* Na2LiAlF6 (P21/c): r2SCAN density 3.11 g/cm³, energy above competing phases 0 meV/atom, cohesive energy 4.70 eV/atom
* Be<sub>2</sub>CrF<sub>6</sub> (beryllium chromium fluoride) (#87): r²SCAN+U magnetic moment 0.00 μB/atom
* CsP2O4N (Pmn21): r2SCAN volume 17.5 Å³/atom
* LiPO<sub>3</sub> (#9): r2SCAN volume 13.8 Å³/atom [experimental value: LiPO3 (P21/c): volume 11.91 Å³/atom (diffraction)]
* intermetallic Gd<sub>2</sub>IrTl<sub>2</sub> (#224): r2SCAN formation energy -0.24 eV/atom
* KMnGeF7 (Imma): a learned potential, harmonic, on a structure that the potential relaxed and DFT didn't lowest optical phonon at Γ (negative if imaginary) by a learned potential 34 cm⁻¹, highest phonon at Γ without the LO shift by a learned potential 658 cm⁻¹, lowest phonon among the waves that double the cell (negative if imaginary) by a learned potential -37 cm⁻¹, most imaginary phonon (negative, or 0 if there is none) by a learned potential -37 cm⁻¹, top of the phonon spectrum by a learned potential 680 cm⁻¹
* CaUF<sub>6</sub> (calcium uranium fluoride) (#11): r²SCAN+U (remark: the magnetic order is undecided) largest atomic moment 1.68 μB, magnetisation 0.00 T, lead of parallel spins over the best other order 0.0 meV per magnetic atom
* intermetallic SmIrIn<sub>5</sub> (#123): r2SCAN formation energy -0.52 eV/atom
* Cr<sub>2</sub>VWO<sub>8</sub> (chromium vanadium tungsten oxide) (#44): r²SCAN+U energy above competing phases 16 meV/atom
* cubic LiI: PBE density 4.07 g/cm³, energy above competing phases 39 meV/atom, cohesive energy 2.66 eV/atom [experimental value: density 4.06 g/cm³ (activated scintillator), cohesive energy 128 kcal/mol (six-coordinate structure)]
* CaLu<sub>2</sub>O<sub>4</sub> (calcium lutetium oxide) (#166): r2SCAN volume 13.1 Å³/atom [experimental value: CaLu2O4 (Pnma): volume 13.29 Å³/atom (diffraction)]
* Cs<sub>2</sub>CoGaO<sub>4</sub> (cesium cobalt gallium oxide) (#5): r²SCAN+U formation energy -1.71 eV/atom
* LiBiMo<sub>2</sub>O<sub>8</sub> (lithium bismuth molybdenum oxide) (#119): r2SCAN formation energy -1.97 eV/atom
* intermetallic Gd<sub>2</sub>LuPt<sub>2</sub> (#127): r2SCAN formation energy -1.08 eV/atom
* ScRhB (scandium rhodium boride) (#189): r2SCAN density 6.82 g/cm³, energy above competing phases 107 meV/atom, cohesive energy 6.06 eV/atom, states at Fermi level 0.31 per eV per atom
* CoCrBr<sub>4</sub> (cobalt chromium bromide) (#18): a test of r²SCAN+U+rVV10's magnetic order (no splitting calculated) mean altermagnetic splitting in HSE06 0.000 eV
* Lu<sub>3</sub>Ir<sub>7</sub>B<sub>2</sub> (lutetium iridium boride) (#166), NM calculation: PBE density 16.79 g/cm³, cohesive energy 7.07 eV/atom, states at Fermi level 0.89 per eV per atom
* Li<sub>3</sub>Lu<sub>2</sub>As<sub>3</sub> (lithium lutetium arsenide) (#166): r²SCAN+rVV10 shear modulus 58.2 GPa, Young's modulus 136 GPa
* intermetallic CoNi<sub>5</sub>Ir (#1): r2SCAN magnetic moment 0.92 μB/atom
* TlAu3Se2 (P-3m1): HSE06 volume 29.3 Å³/atom
* intermetallic RhZn<sub>2</sub> (#62): r2SCAN formation energy -0.42 eV/atom
* CaZr<sub>2</sub>F<sub>10</sub> (calcium zirconium fluoride) (#12): PBE0 magnetic moment 0.00 μB/atom
* SrAgAs (P63/mmc): HSE06 with spin-orbit coupling calculated band gap 0.36 eV
* NaB2F7 (R-3), start: r²SCAN: GW (G0W0 from r²SCAN) calculated band gap 14.22 eV
* intermetallic AcPtBi (#216): r²SCAN+rVV10 calculated band gap 0.00 eV
* SrHf2O4F2 (C2/c): HSE06 calculated least direct gap 5.99 eV, calculated band gap with spin-orbit coupling 5.89 eV
* (Se7S)(SCl2)(SeCl2) (P1): r²SCAN+rVV10 magnetic moment 0.00 μB/atom
* SiS2 (P21/c): HSE06 calculated least direct gap 4.17 eV
* intermetallic Ti<sub>3</sub>Sn (#223), NM calculation: r2SCAN shear modulus 33 GPa, Young's modulus 90 GPa
* CsPdGaSe<sub>3</sub> (cesium palladium gallium selenide) (#63): r²SCAN+rVV10 magnetic moment 0.00 μB/atom
* Pd3Tl4Pb2 (P6/mmm): r2SCAN volume 24.3 Å³/atom
* NbSb<sub>2</sub> (niobium antimonide) (#12): PET-MAD corrected by r²SCAN heat of fusion per volume of the cold crystal 2.46 kJ/cm³